We ran LDA on Cu3Sn (space group P63/mmc) and found that its DOS within ~0.2 eV of E$_F$ is 0.259 states/eV per atom.

When an In$_2$Te$_5$(100) slab (space group No. 87) (film thickness 12.0 Å) is calculated with HSE06, the electron affinity χ is 4.20 eV.

We ran r²SCAN on As substituting for Ge in Sr2Ni2SiGe (space group Pmm2) (1 in 4) and found that its DOS within ~0.4 eV of E$_F$ is 0.749 states/eV per atom.

When a Mn$_2$Cu$_3$(100) slab (space group No. 12) (film thickness 11.0 Å) is calculated with PBEsol, the E$_{surf}$ is 2.08 J m-2.

We ran PBEsol on a delta-AuSn(10$\bar{1}$0) slab (space group No. 194) (film thickness 15.3 Å) and found that its DOS within ~0.2 eV of E$_F$ is 0.438 states/eV per atom.

When a TaW$_2$Mo(001) slab (space group No. 15) (film thickness 4.5 Å) is calculated with EAM (force field), the E$_{surf}$ is 2.32 J m-2.

We ran PBEsol on Na4O12IBr3 (space group R3) and found that its average volume per atom is 15.1 Å³ per atom.

We ran PBEsol on ZnSnCTe (space group No. 160) and found that its lattice parameter along the a axis is 3.810 Å, its c is 20.11 Å, its ρ$_{calc}$ is 6.377 g/cc, its average nearest-neighbor distance is 2.207 Å and its min. internuclear distance is 2.002 Å.

We ran PBEsol on a RuCoSi$_2$(001) slab (space group No. 4) (film thickness 4.6 Å) and found that its E$_{surf}$ is 2.17 J m-2.

When a Li$_2$PdH$_4$(101) slab (space group No. 139) (film thickness 3.7 Å) is calculated with PBEsol, the electron affinity χ is 3.27 eV.

We ran Stillinger-Weber (force field) on Cd$_3$HgTe$_3$S (space group No. 8) and found that its isotropic aggregate V$_S$ is 1.829 km/s and its elastic-constant Debye temperature T$_D$ is 192.8 K.

When the (110) surface of CoNiCu (space group I4mm) (5.3 Å film) is calculated with PBE, the vacuum work function is 4.67 eV.

When In substituting for W in NbWS4 (space group P-3m1) (16.7% In) is calculated with GFN1-xTB (tight binding) (remark: doubtful: it relaxed to a cell whose proportions differ from the given one's by over 8%), the DOS within ~0.4 eV of E$_F$ is 0.623 states/eV per atom.

We ran r²SCAN on a Pb atom occupying a Sb lattice site (Pb$_{Sb}$) (site 3 of 4) in a sheet of Sb$_4$S$_3$SeTe$_2$ (1 of 16 replaced) (remark: doubtful) and found that its vacuum work function is 5.38 eV.

When an Y$_2$AlSnSi$_2$(010) slab (space group No. 12) (film thickness 8.3 Å) is calculated with PET-OMat-S (machine-learned potential), the E$_{surf}$ is 0.93 J m-2.

When Ga2TeSe (space group P63mc) is calculated with revTPSS, the electron band mass is 0.13 m0.

When a CsCuCl$_2$Br(100) slab (space group No. 63) (film thickness 10.8 Å) is calculated with PBEsol (remark: doubtful), the DOS within ~0.2 eV of E$_F$ is 0.638 states/eV per atom and the spin polarisation near the Fermi level is -81.06 %.

When a L10 MnGa(110) slab (space group No. 123) (film thickness 15.3 Å) is calculated with PBE, the vacuum work function is 4.55 eV.

We ran r²SCAN on neutral H in an interstitial position (H$_{i}$) in IrCuAl$_4$ (space group No. 166) (24 atoms/cell) and found that its maximum host-atom displacement is 0.104 Å.

We ran PBE on Fe2CoNi (space group Pmmm) and found that its DOS within ~0.2 eV of E$_F$ is 1.006 states/eV per atom, its spin polarisation near the Fermi level is -66.46 % and its largest on-site spin moment is 2.623 Bohr magnetons.

We ran PBEsol on TaNb$_2$C$_3$ (space group No. 139) and found that its ΔH$_f$ is -0.66 eV/atom.

When an orthorhombic ZnGeN$_2$(100) slab (film thickness 13.6 Å) is calculated with PET-MAD-S 1.6+D3(BJ) (machine-learned potential), the E$_{surf}$ is 2.08 J m-2.

We ran PBE on ZnCdSe$_2$ (space group No. 115) and found that its ρ$_{calc}$ is 5.247 g/cc, its average nearest-neighbor distance is 2.546 Å, its avg. distance from Cd to its 4 NNs is 2.668 Å and its avg. distance from Zn to its 4 NNs is 2.505 Å.

When YPtSb (space group No. 216) is calculated with r²SCAN, the lattice parameter along the a axis is 6.585 Å, the ρ$_{calc}$ is 9.438 g/cc, the average nearest-neighbor distance is 2.851 Å and the min. internuclear distance is 2.851 Å. Experiment gives it a = 6.532 Å (powder).

We ran HSE06@PBE on a sheet of Sb4Se5S (space group Pmn21) (2 layers) and found that its ionization energy is 5.39 eV.

We ran r²SCAN+rVV10 on the (010) surface of YSc2In2N5 (space group Imm2) (9.2 Å film) and found that its calculated E$_g$ (direct) is 1.375 eV.

When TiSnTe$_4$ (space group No. 74) is calculated with PET-OMAD-S (machine-learned potential), the lowest zone-center optical phonon frequency (negative if imaginary) is 14.87 cm^-1.

We ran PBEsol on a sheet of Bi2Sb2Te5Se and found that its mixing energy relative to isostructural BiSbTe$_3$ and BiSbSe$_3$ sheets is 11.08 meV per atom.

We ran WC on GaB$_3$Sb$_4$ (space group No. 215) and found that its ΔH$_f$ is 0.37 eV/atom.

We ran PBEsol on the (11-20) surface of Ga4AlP5 (space group R3m) (3.8 Å film) and found that its ionization energy is 5.66 eV.

We ran MACE-MPA-0+D3(BJ) (machine-learned potential) on an I atom occupying a Se lattice site (I$_{Se}$) (site 1 of 2) in Al$_4$TeSe$_2$S (space group No. 156) (1 of 8 replaced) and found that its substitution energy is 0.52 eV.

When a Li atom occupying a Zn lattice site (Li$_{Zn}$) in Zn$_2$GaAl$_3$O$_8$ (space group No. 166) (1 of 4 replaced) is calculated with PBEsol, the total magnetization of the cell is 0.992 Bohr magnetons and the largest on-site spin moment is 0.131 Bohr magnetons.